Calculated properties

zinc germanate (Imma) was studied in rigid-ion Morse (force field), where its volume equals 10.2 Å³/atom. In experiments on Zn2GeO4 (R-3), the volume is 13.41 Å³/atom (diffraction). Within DFT (PBEsol), ZrWSi (P-62m) is found to have an energy of formation of -0.59 eV/atom.